Computed values

Formula & Space group & Case & Method & Remark & Cell volume per atom [Å³ per atom] & measured \\
\hline
delafossite ScCuO$_2$ & R$\bar{3}$m & - & DFT-r2SCAN & - & 12.8 & volume = 12.75 Å³/atom (diffraction) \\
Nb$_3$SnS$_6$ & P6$_3$22 & - & BEEF-vdW & - & 21.7 & - \\
Ba$_4$MnCuSi$_6$ & Fmm2 & - & SevenNet-0 (machine-learned potential) & not the ground state & 25.8 & - \\
Zn2HgTe3 & P1 & +2.4% uniaxial strain along [001] & SevenNet-l3i5+D3(BJ) (machine-learned potential) & - & 27.3 & - \\
cubic sodium tetraselenoantimonate & - & at 4.5 gigapascals & CHGNet 0.3.0 (machine-learned potential) & - & 21.2 & Na3SbSe4 (I-43m) at ambient pressure: volume = 26.38 Å³/atom (diffraction) \\
SnBr$_2$I$_2$ & C2/c & - & PET-OMAD-S+D3(BJ) (machine-learned potential) & - & 35.5 & - \\
MgZrCoIn & F$\bar{4}$3m & - & DFT-PBEsol & - & 16.6 & - \\
L10 PtFe & - & +1.6% biaxial strain parallel to (001) & optB88-vdW & not the ground state & 14.2 & unstrained PtFe (P4/mmm): volume = 13.80 Å³/atom (diffraction) \\
Sc$_5$Co$_4$Pd & P4/mmm & -3% biaxial strain parallel to (001) & DFT-PBEsol & - & 14.6 & - \\
hcp V & P63/mmc & - & DFT-PBEsol & - & 13.3 & V (Im-3m): volume = 13.88 Å³/atom (diffraction) \\
K$_2$UO$_4$ (potassium monouranate) & I4/mmm & - & DFT-r2SCAN & - & 17.8 & volume = 17.62 Å³/atom (diffraction) \\
CS$_2$ (carbon bisulfide) & Cmce & at 1.5 gigapascals & rVV10 & - & 22.1 & - \\
Ce$_3$LuTe$_2$SeS & Pm & - & DFT-PBEsol & - & 25.8 & - \\
Te$_3$Se$_4$ & C2/m & at 6 gigapascals & vdW-DF3-opt2 & - & 23.5 & - \\
CsGa$_6$ & Pm$\bar{3}$m & - & vdW-DF2 & - & 36.7 & - \\
InB$_2$NSb$_2$ & Cm & - & DFT-r2SCAN & - & 18.9 & - \\
V2PtNi3 & P4/mmm & - & DFT-PBEsol & - & 12.0 & - \\
Li$_2$CN$_2$ (dilithium cyanamide) & I4/mmm & -1% biaxial strain parallel to (001) & DFT (LDA) & - & 10.8 & unstrained Li2CN2 (I4/mmm): volume = 11.78 Å³/atom (diffraction) \\
NaCrS$_2$ (sodium thiochromite) & P$\bar{3}$m1 & - & DFT-HSE06 & - & 18.0 & NaCrS2 (R-3m): volume = 17.77 Å³/atom (300 K, diffraction) \\
Mg$_2$SnO$_4$ (magnesium orthostannate) & P$\bar{3}$m1 & - & DFT-PBEsol & - & 12.0 & - \\
ordered inverse spinel dizinc titanate & - & -0.75% biaxial strain parallel to (001) & PET-OMat-S (machine-learned potential) & - & 11.2 & unstrained Zn2TiO4 (P4322): volume = 10.81 Å³/atom (diffraction) \\
CaTiSeO6 & P312 & - & DFT-HSE06 & - & 12.0 & - \\
PtNi & R$\bar{3}$m & nonmagnetic calculation & DFT-PBEsol & - & 12.9 & - \\
Sc$_4$Co$_2$Cu & R$\bar{3}$m & - & DFT-r2SCAN & - & 17.3 & - \\